Simulation summary

YAg (space group Cmcm, #63) was studied in DFT (PBEsol), where its volume equals 23.7 Å³ per atom. In the lab, YAg (Pm-3m) shows a volume of 23.52 Å³/atom (diffraction). ordered CdSe0.5Te0.5 (space group P-4m2, #115) (-1.5% uniaxial strain along [001]) was studied in PBE0, where its calculated smallest direct gap equals 1.783 eV. smithsonite (ZnCO3) was studied in TASK, where its calculated smallest direct gap equals 6.281 eV. NbTi2C2 (space group R-3m, #166) was studied in PET-OMAD-S (machine-learned potential), where its formation energy equals -0.75 eV per atom. Within DFT (PBEsol), B2 RuTi (space group Pm-3m, #221) is found to have a highest zone-centre vibration of the computed cell of 296.5 cm⁻¹, a Poisson's ratio (Hill average) of 0.288, a longitudinal speed of sound in a polycrystal of 6.657 km/s, a transverse speed of sound in a polycrystal of 3.632 km/s and an elastic Debye temperature of 499.2 K. Within r2SCAN meta-GGA, BaMgAsBr (space group P4/nmm, #129) (-2% biaxial strain in the (110) plane) is found to have a lowest optical phonon at the zone centre (negative if imaginary) of 46.53 cm⁻¹, a mean electronic relative permittivity of 6.269 and a long-wavelength refractive index (mean over directions) of 2.504. BeZn3S4 (space group P-43m) (+1.6% uniaxial strain along [001], other dimensions held) was studied in PET-OMat-S (machine-learned potential), where its energy relative to the unstrained cell equals 1.663 meV/atom and its uniaxial stress, positive in tension equals 1.735 GPa. Within revM06, PbH2CdO2Cl2 (space group P3m1) is found to have a volume of 16.8 Å³ per atom. Within HSE12s, ScAgS2 (space group P-42_1m, #113) is found to have a calculated band gap of 1.77 eV. Within DFT (PBEsol), Ti4N3 (space group R-3m, #166) (remark: without LO-TO splitting) is found to have a highest zone-center phonon of 615 cm⁻¹. Within DFT-LDA, ZrSn3O8 (space group Immm, #71) is found to have a calculated band gap of 2.04 eV. NaCaAsO4 (space group I-4) was studied in HSE12s, where its calculated smallest direct gap equals 6.125 eV. Within HSE06 hybrid DFT, Li7TaO6 (space group R3) is found to have a calculated band gap of 6.09 eV. PBiO5 (space group C2/c, #15) was studied in r2SCAN meta-GGA, where its density equals 5.535 g/cm³, its mean distance to the nearest neighbour equals 1.681 Å, its lattice constant a equals 7.054 Å, its lattice constant b equals 8.320 Å, its lattice constant c equals 7.335 Å and its β of the conventional cell equals 116.9 °. Mg2ZnS3 (space group P-3m1) was studied in HSE12s, where its calculated band gap equals 2.73 eV. Within DFT (PBEsol), YBiO4 (space group P2/c) is found to have a hole mass (harmonic mean over directions) of 2.198 m_e, a shear modulus (Hill average) of 45.97 GPa, a Young's modulus (Hill average) of 123.6 GPa, a Poisson's ratio (Hill average) of 0.344 and a longitudinal speed of sound in a polycrystal of 5.013 km/s. Cs2Sn2Te5S (space group P1) was studied in r2SCAN meta-GGA, where its hole mass (harmonic mean over directions) equals 1.184 m_e, its shear modulus (Hill average) equals 5.75 GPa, its Young's modulus (Hill average) equals 14.87 GPa, its highest zone-centre vibration of the computed cell equals 313.0 cm⁻¹, its energy of mixing from CsSnS3 and CsSnTe3 in the P-1 structure equals 21.48 meV/atom and its Poisson's ratio (Hill average) equals 0.292. CdCN2 (space group R-3m, #166) (+3% biaxial strain in the (11-20) plane) was studied in r2SCAN meta-GGA, where its lattice constant c equals 15.02 Å, its density equals 4.628 g/cm³, its mean distance to the nearest neighbour equals 1.523 Å, its shortest distance from Cd to its first shell of neighbours equals 2.391 Å, its longest distance from Cd to its first shell of neighbours equals 2.458 Å and its strain normal to the (11-20) plane equals -3.164 %. Measurements on unstrained CdCN2 (R-3m) find a = 3.532, c = 14.555 Å (diffraction). Within PET-OMat-S (machine-learned potential), Li4MgN2 (space group R-3m, #166) is found to have a shear modulus (Hill average) of 34.93 GPa, a Young's modulus (Hill average) of 88.16 GPa, an elastic constant C11 of 113.5 GPa, an elastic constant C12 of 28.74 GPa, an elastic constant C13 of 21.95 GPa and an elastic constant C33 of 196.4 GPa. Within HSE03, Ni8Sn (space group I4/mmm, #139) (remark: doubtful: it relaxed to a cell whose proportions differ from the given one's by over 8%) is found to have a magnetic moment of 0.60 μB per atom. Within PET-OMAD-S (machine-learned potential), Li6YLuP4 (space group C2/m) is found to have a lowest optical phonon at the zone centre (negative if imaginary) of 94.33 cm⁻¹. BaB2GeO6 (space group R-3, #148) was studied in r2SCAN meta-GGA, where its calculated smallest direct gap equals 5.195 eV. Within PET-OMat-S (machine-learned potential), CaAgIn5 (space group P4/mmm, #123) is found to have a lowest optical phonon at the zone centre (negative if imaginary) of 43.18 cm⁻¹. Within r2SCAN meta-GGA, orthorhombic perovskite YInO3 (+0.75% shear strain between [001] and [010]) is found to have a lowest optical phonon at the zone centre (negative if imaginary) of 46.83 cm⁻¹, a mean electronic relative permittivity of 4.222 and a long-wavelength refractive index (mean over directions) of 2.055.